1. YAM (Y4Al2O9): DD-r²SCANH with spin-orbit coupling energy by which the lowest direct gap exceeds the band gap with the DD-r2SCANH functional 0.06 eV
2. CaNi4B (P6/mmm): GGA-PBEsol incompressibility 155 GPa
3. Pb2YSbO6 (P21/c): r²SCAN formation energy -2.06 eV/atom
4. Ni4Si (I4/m): r²SCAN mass density 8.37 g/cm^3, signed distance to the hull of all other phases (positive above) 57 meV per atom, cohesive energy (E_coh) 4.95 eV/atom, density of states at the Fermi level 0.88 per eV per atom
5. Sr16Ti6IrTaO32 (P2/m): r²SCANh mean atomic volume 13.7 Å³/atom
6. TiNiAl2 (Cmcm): r²SCAN+rVV10 formation energy -0.54 eV/atom
7. CaLaCoNiAl4 (P21/m): r²SCAN incompressibility 65 GPa
8. LiMgAlS3 (Cc): HSE calculated minimum vertical gap between the valence and conduction bands 4.92 eV
9. Re2Au5Al2Si2 (I4/mmm): r²SCAN formation energy -0.31 eV/atom
10. Ag8In8AsTe7S7I (P1), no spin: HSEsol mass density 5.67 g/cm^3
11. NbCu2Au15In2 (32-1) surface (C2/m): r²SCAN (remark: on (32−1), next to Nb) r²SCAN barrier height ΔE‡ for dissociating adsorbed H2 0.29 eV, DFT-r2SCAN transition-state energy for bond cleavage in H2 -0.28 eV
12. Ba7Ca8ZnO16 (Pm): r²SCAN0 mean atomic volume 17.4 Å³/atom
13. Pt7Ge (101) surface (I-42m): r²SCAN surface energy σ 1.45 J m⁻²
14. MgCd2GeTe4 (102) surface (I-4): r²SCAN surface energy σ 0.21 J m⁻²
15. ZnIr2S4 (C2/m): r²SCAN calculated band gap Eg 0.57 eV
16. La4NiN2 (010) surface (Cmcm): r²SCAN surface energy σ 0.73 J m⁻²
17. NaLiSnWN4 (I-4): r²SCAN+rVV10 incompressibility 95 GPa
18. Ba31TmO31N (C2/m): r²SCAN0 formation energy -2.71 eV/atom
19. Mg4Zr5 (P63mc): r²SCAN total magnetic moment per atom 0.00 Bohr magnetons per atom
20. RbTaV2O8 (P2/c): r²SCAN+rVV10 modulus of rigidity (G) 36 GPa, Young's modulus 95 GPa
21. K2LiGdH6 (Fm-3m): PBEsol ΔSCF, scaled to measurement (remark: in a strongly distorted host) estimated E_abs (Ce³⁺, lowest 4f→5d) 2.16 eV
22. Mn5AlB6 (Pmmm): r²SCAN mean atomic volume 8.8 Å³/atom
23. LiCd2InS4 (P2/m): HSE06+D3 calculated band gap Eg 2.37 eV
24. Ta2N (01-11) surface (P-3m1): r²SCAN WF 3.76 eV